DFT results

At the r²SCAN+rVV10 level, CsCuBr3 [C2221] shows a theoretical density of 4.88 g/cm^3. According to r2SCAN, double perovskite TaInSr$_{2}$O$_{6}$ has a V/N of 13 Å3/atom. Experimentally, it has a volume of 13.35 Å³/atom (diffraction). According to r2SCAN, SiPoO4 [I41/amd] has a net magnetic moment μ of 0.0 μ_B/atom. According to r2SCAN, Ta$_{2}$Ba$_{3}$O$_{7}$ [I4/mmm] has a V/N of 15 Å3/atom. At the r2SCAN level, IrPa [Cmcm] shows a theoretical E$_{g}$ of 0.0 eV. At the r2SCAN level, AlZnNaF$_{6}$ [Imma] shows a theoretical density of 3.06 g/cm^3, a decomposition energy (negative if stable) of 41 meV atom⁻¹ and an E$_{coh}$ of 4.50 eV per atom. According to r2SCAN, Al$_{11}$LaSiO$_{17}$N$_{2}$ [Cmc2$_{1}$] has a theoretical density of 4.31 g/cm^3 and an E$_{coh}$ of 6.42 eV per atom. According to r²SCAN+rVV10, InTl$_{2}$CsCl$_{4}$ [I4mm] has a V/N of 30 Å3/atom. At the r²SCAN+rVV10 level, SnThSb$_{3}$ [P4/nmm] shows a net magnetic moment μ of 0.0 μ_B/atom. According to RPBE, Pt on Ir(111) at 10000 Pa and 40 °C (remark: counted from water less hydrogen) has a ΔE_O of 2.00 eV. At the r2SCAN level, ordered Mg$_{0.25}$Zn$_{1.75}$CO$_{4}$ [Pm] shows a ΔH$_{f}$ of -1.5 eV per atom. According to HSE06, with the vacuum from r²SCAN+rVV10, the (010) surface plane of monoclinic copper germanium sulfide has an ionization potential from the HSE06 hybrid functional of 5.77 eV and a HSE06 electron affinity of the most stable surface of 4.25 eV.